Calculated properties

Q: What does DFT (r2SCAN) give for Ge1 Se1 Sn2 Te2 in #156 (-1% biaxial strain in the (0001) plane)?
A: The lattice constant a is 4.255 Å, the lattice constant c is 22.55 Å, the density is 6.052 g/cm³, the mean distance to the nearest neighbour is 2.893 Å, the shortest distance from Ge to its first shell of neighbours is 2.848 Å and the longest distance from Ge to its first shell of neighbours is 3.234 Å.

Task: estimate the DFT (r2SCAN) result for Hf5 Te4 in #87 (-0.5% biaxial strain in the (001) plane).
Answer: lattice constant a 10.65 Å, lattice constant c 3.807 Å, density 10.79 g/cm³, mean distance to the nearest neighbour 2.921 Å, shortest distance from Te to its first shell of neighbours 2.901 Å and longest distance from Te to its first shell of neighbours 3.078 Å

Q: What does DFT (r2SCAN) give for Pd7 V1 in #139?
A: The lattice constant a is 3.910 Å, the lattice constant c is 15.35 Å, the density is 11.26 g/cm³, the mean distance to the nearest neighbour is 2.697 Å, the shortest distance from V to its first shell of neighbours is 2.674 Å and the longest distance from V to its first shell of neighbours is 2.765 Å.

Task: estimate the DFT (r2SCAN) result for C1 Ge2 Si2 in #44 (at 8 GPa).
Answer: lattice constant a 3.526 Å, lattice constant b 3.554 Å, lattice constant c 25.41 Å, density 4.452 g/cm³, mean distance to the nearest neighbour 2.123 Å and shortest distance from Ge to its first shell of neighbours 2.049 Å

Task: estimate the hybrid DFT (HSE06) result for Bi1 Ca2 O6 Os1 in #148 (-3% biaxial strain in the (0001) plane).
Answer: lattice constant a 5.680 Å and mean distance to the nearest neighbour 2.053 Å

Task: estimate the DFT (PBEsol) result for Al6 Co1 Cu3 Ni2 in #6 (+1.5% biaxial strain in the (001) plane).
Answer: lattice constant a 6.595 Å, lattice constant b 2.935 Å, lattice constant c 8.146 Å, density 5.925 g/cm³, mean distance to the nearest neighbour 2.494 Å and shortest distance from Ni to its first shell of neighbours 2.470 Å

Task: estimate the DFT (PBEsol) result for Ag2 Co3 Cu2 in #12.
Answer: lattice constant a 8.534 Å, lattice constant b 2.628 Å, lattice constant c 7.862 Å, density 9.808 g/cm³, mean distance to the nearest neighbour 2.459 Å and β of the conventional cell 93.92 °

Task: estimate the hybrid DFT (HSE06) result for Ag2CdGeSe3Te in Cm (+0.5% uniaxial strain along [100]).
Answer: lattice constant a 8.624 Å, lattice constant b 8.419 Å, lattice constant c 7.490 Å, density 5.667 g/cm³, mean distance to the nearest neighbour 2.516 Å and shortest distance from Ag to its first shell of neighbours 2.652 Å

Task: estimate the DFT (r2SCAN) result for S3 Sn4 Te1 in #65 (at 2 GPa).
Answer: lattice constant a 8.295 Å, lattice constant b 11.77 Å, lattice constant c 4.177 Å, density 5.689 g/cm³, mean distance to the nearest neighbour 2.892 Å and shortest distance from Te to its first shell of neighbours 3.041 Å

Q: What does DFT (r2SCAN) give for Pb4 S2 Se3 Sn1 in #166 (-1% biaxial strain in the (0001) plane)?
A: The lattice constant a is 4.246 Å, the lattice constant c is 53.08 Å, the density is 7.505 g/cm³, the mean distance to the nearest neighbour is 3.000 Å, the shortest distance from Pb to its first shell of neighbours is 2.987 Å and the longest distance from Pb to its first shell of neighbours is 3.073 Å.

Q: What does DFT (PBEsol) give for W2Ru7Co in P3m1?
A: The lattice constant a is 2.706 Å, the lattice constant c is 21.35 Å, the density is 13.91 g/cm³ and the mean distance to the nearest neighbour is 2.613 Å.

Q: What does r2SCAN+rVV10 give for Pb1 Te4 Zr1 in #36 (at 1.5 GPa)?
A: The lattice constant a is 4.066 Å, the lattice constant b is 15.98 Å, the lattice constant c is 11.57 Å, the density is 7.148 g/cm³, the mean distance to the nearest neighbour is 2.872 Å and the mean distance from the Pb site to its 4 nearest neighbours is 2.973 Å.

Task: estimate the hybrid DFT (HSE06) result for Hg2 Mg3 Se1 Te4 in #160 (+1% biaxial strain in the (0001) plane).
Answer: lattice constant a 4.585 Å, lattice constant c 54.89 Å, density 5.302 g/cm³, mean distance to the nearest neighbour 2.771 Å, shortest distance from Mg to its first shell of neighbours 2.710 Å and longest distance from Mg to its first shell of neighbours 2.811 Å

Task: estimate the DFT (r2SCAN) result for Zr2Ti5C3N4 in R3m (+1.2% biaxial strain in the (0001) plane).
Answer: lattice constant a 3.148 Å, lattice constant c 52.73 Å, density 5.655 g/cm³, mean distance to the nearest neighbour 2.184 Å, shortest distance from Zr to its first shell of neighbours 2.251 Å and longest distance from Zr to its first shell of neighbours 2.326 Å

Task: estimate the DFT (r2SCAN) result for Br4 Cs1 Li2 Rb1 in #44.
Answer: lattice constant a 4.335 Å, lattice constant b 7.605 Å, lattice constant c 15.98 Å, density 3.478 g/cm³, mean distance to the nearest neighbour 2.780 Å and shortest distance from Li to its first shell of neighbours 2.479 Å

As measured, C20H12Br2N4O4 (Cc) has a = 11.369, b = 9.356, c = 18.41 Å (single crystal, 293.1 K, single-crystal diffraction, on the paper's own axes).
Task: estimate the rVV10 result for C20H12Br2N4O4 in #9.
Answer: lattice constant a 10.77 Å, lattice constant b 9.374 Å, lattice constant c 18.21 Å, density 1.937 g/cm³, mean distance to the nearest neighbour 1.210 Å and β of the conventional cell 97.14 °

Q: What does DFT (PBEsol) give for Ag2 Al1 Ba1 Se4 in #23?
A: The lattice constant a is 6.968 Å, the lattice constant b is 7.124 Å, the lattice constant c is 8.056 Å, the density is 5.780 g/cm³ and the mean distance to the nearest neighbour is 2.547 Å.

Task: estimate the r2SCAN+D3(BJ) result for Pt2 Se7 Te1 V2 in #156 (spins ferromagnetic).
Answer: lattice constant a 3.632 Å, lattice constant c 22.93 Å, density 7.436 g/cm³ and mean distance to the nearest neighbour 2.525 Å

Task: estimate the HSE06+D3 result for Ga1 In3 S1 Se3 in #8 (+1% biaxial strain in the (100) plane).
Answer: lattice constant a 16.90 Å, lattice constant b 3.953 Å, lattice constant c 6.863 Å, density 4.989 g/cm³, mean distance to the nearest neighbour 2.536 Å and shortest distance from Se to its first shell of neighbours 2.468 Å

Task: estimate the DFT (r2SCAN) result for Au1 Nb1 in #123 (+2% biaxial strain in the (001) plane).
Answer: lattice constant a 2.938 Å, lattice constant c 4.102 Å, density 13.60 g/cm³, mean distance to the nearest neighbour 2.919 Å, shortest distance from Nb to its first shell of neighbours 2.919 Å and longest distance from Nb to its first shell of neighbours 2.938 Å

Task: estimate the DFT (r2SCAN) result for As4 Hf1 Ni8 Zr1 in #65.
Answer: lattice constant a 9.906 Å, lattice constant b 9.933 Å, lattice constant c 3.723 Å, density 9.419 g/cm³, mean distance to the nearest neighbour 2.397 Å and shortest distance from Ni to its first shell of neighbours 2.321 Å

Q: What does DFT (r2SCAN) give for Ti2NbCo8Al in Fmmm (+1% biaxial strain in the (001) plane)?
A: The lattice constant a is 6.970 Å, the lattice constant b is 7.389 Å, the lattice constant c is 21.98 Å, the density is 8.063 g/cm³, the mean distance to the nearest neighbour is 2.478 Å and the shortest distance from Nb to its first shell of neighbours is 2.448 Å.

Q: What does HSE06+D3 give for Cl8 F3 H1 La4 in #44?
A: The lattice constant a is 4.125 Å, the lattice constant b is 26.19 Å, the lattice constant c is 7.169 Å, the density is 3.846 g/cm³, the mean distance to the nearest neighbour is 2.659 Å and the shortest distance from H to its first shell of neighbours is 2.329 Å.

Task: estimate the DFT (r2SCAN) result for Co1 Pd2 Pt1 Te6 in #148 (at 1 GPa).
Answer: lattice constant a 6.926 Å, lattice constant c 16.56 Å, density 8.923 g/cm³, mean distance to the nearest neighbour 2.610 Å, shortest distance from Co to its first shell of neighbours 2.563 Å and longest distance from Co to its first shell of neighbours 2.563 Å